Computed values

Crystal & Space group & Case & observed & Method & Remark & Result \\
\hline
zinc-blende cadmium selenide & - & - & CdSe (P63mc): volume 28.05 Å³/atom (diffraction) & DFT-PBE & - & V/N 29.6 A^3/atom \\
Hf2InC MAX phase & P63/mmc & neutral In vacancy, 32-atom cell & - & DFT (LDA) & - & density of electronic states g(E) within roughly 0.4 eV on either side of the Fermi level 0.370 states/eV per atom \\
In2GaAlAs4 & Cm & (010) surface, 10.4 Å film & - & DFT-PBEsol & - & mean nearest-neighbour distance 2.489 Å; film thickness t from the outermost nuclear positions 8.944 Å; shortest interatomic distance 2.420 Å \\
ordered In0.5Al0.5N & R3m, no. 160 & - & - & DFT-PBEsol & - & max. Γ phonon freq. (computed cell) 714.4 cm⁻¹ \\
CePd2Ga2 & P4/nmm & (100) surface, 4.2 Å film & - & DFT-PBEsol & - & mean nearest-neighbour distance 2.602 Å; film thickness t from the outermost nuclear positions 2.983 Å; shortest interatomic distance 2.508 Å \\
La2IrAgSb2 & R3m & (11-20) surface, 9.5 Å film & - & DFT-PBEsol & - & ionization potential (IP) 3.68 eV \\
Pd2BiSb & P-6m2, no. 187 & neutral Sb_{i}, 32-site supercell & - & DFT (r2SCAN) & - & density of electronic states g(E) within roughly 0.4 eV on either side of the Fermi level 0.454 states/eV per atom \\
YScAlN3 & P3m1, no. 156 & Zn_{Al}, site fraction 1/4 & - & mBJ & - & net spin magnetic moment per cell 0.998 Bohr magnetons; highest spin magnetic moment among all atomic sites 0.126 Bohr magnetons \\
orthorhombic antimony selenide & - & - & smallest direct gap 1.22 eV & DFT (LDA) & - & calculated direct gap Eg,dir 0.712 eV \\
(10-10)-oriented NaSrAs surface & P-62m, no. 189 & 20.2 Å thick layer & - & DFT-PBEsol & - & electron affinity (EA) 2.29 eV \\
(111)-oriented nickel surface & Fm-3m, no. 225 & 13.8 Å thick layer & - & DFT-PBE & - & density of electronic states g(E) within roughly 0.2 eV on either side of the Fermi level 1.606 states/eV per atom; degree of spin polarisation around EF -78.90 %; highest spin magnetic moment among all atomic sites 0.680 Bohr magnetons \\
(001)-oriented barium monosilicide surface & Cmcm, no. 63 & 4.1 Å thick layer & - & PBE+D3(BJ) & doubtful: it includes the strain energy of another functional's geometry & E_surf 0.69 J/m^2 \\
(11-20)-oriented Al2GaNP2 surface & P3m1, no. 156 & 7.3 Å thick layer & - & DFT-PBEsol & - & mean nearest-neighbour distance 2.097 Å; film thickness t from the outermost nuclear positions 6.303 Å; shortest interatomic distance 1.810 Å \\
NbW3S8 & Pm & - & - & PET-OMAD-S (machine-learned potential) & doubtful: it includes the strain energy of another functional's geometry & E_f -0.77 eV per atom \\
CaCd2As2 & P-3m1 & - & - & hybrid DFT (HSE06) & - & calculated E_gap 1.12 eV \\
beta-K2SO4-type barium orthosilicate & - & La_{Ba} (20-fold site), site fraction 1/8 & - & DFT-PBEsol & doubtful & highest spin magnetic moment among all atomic sites 0.183 Bohr magnetons \\